hexagonal HfMoN₂ [P-6m2, No. 187]
functional: DFT-PBEsol
N(E) within ~0.4 eV of E_F: 0.423 states/eV per atom

L12 FeNi3 [Pm-3m]
functional: SCAN
N(E) within ~0.4 eV of E_F: 0.593 states/eV per atom
DOS spin polarization near E_F: -55.16 %
largest local magnetic moment (spin contribution): 3.198 Bohr magnetons
expt.: ordered moment = 2.75 μB (for Fe, neutron diffraction)

trigonal NbSi₂ [P3₁12, No. 151], Nb-site vanadium, 1 out of 9
functional: DFT-PBE
N(E) within ~0.4 eV of E_F: 0.340 states/eV per atom

rhombohedral LiMoC₂ [R-3m, No. 166], Mo-site Ti, 1 out of 7
functional: DFT-r2SCAN
remark: doubtful: the cells may differ in a second way, such as a distortion that only some of them made, so their differences needn't come from the stated change
N(E) within ~0.4 eV of E_F: 0.412 states/eV per atom

Be5Au [F-43m], Si substituting for Be (6-fold site), 20% Si
functional: r²SCAN+D3(BJ)
N(E) within ~0.4 eV of E_F: 0.251 states/eV per atom

monoclinic SnSiGe₂ [Pm, No. 6], neutral Sn vacancy (site 1 of 3), 24 atoms per supercell
functional: DFT-PBEsol
N(E) within ~0.4 eV of E_F: 0.228 states/eV per atom

trigonal WMoC₂ [P-3m1, No. 164]
functional: DFT-PBE
N(E) within ~0.4 eV of E_F: 0.324 states/eV per atom

trigonal Ta₂AgCu₃ [P3m1, No. 156]
functional: DFT-PBEsol
N(E) within ~0.4 eV of E_F: 0.561 states/eV per atom

hexagonal Sc₆GaTe₂ [P-62m, No. 189], neutral Te vacancy, 27 atoms per supercell
functional: DFT-r2SCAN
N(E) within ~0.4 eV of E_F: 1.042 states/eV per atom

hexagonal NbReSi [P-62m, No. 189], Si-site Ge (6-fold site), 16.7% Ge substitution
functional: SCAN
N(E) within ~0.4 eV of E_F: 0.567 states/eV per atom

1T-NbS₂, neutral S interstitial, 27-atom simulation cell, +1% equibiaxial strain parallel to (0001)
functional: GFN1-xTB (tight binding)
remark: doubtful: it relaxed to a cell whose proportions differ from the given one's by over 8%
N(E) within ~0.4 eV of E_F: 0.932 states/eV per atom

trigonal V₂Mn [P-3m1, No. 164], Mn-site Ti, 1 out of 9
functional: DFT-PBE
N(E) within ~0.4 eV of E_F: 0.922 states/eV per atom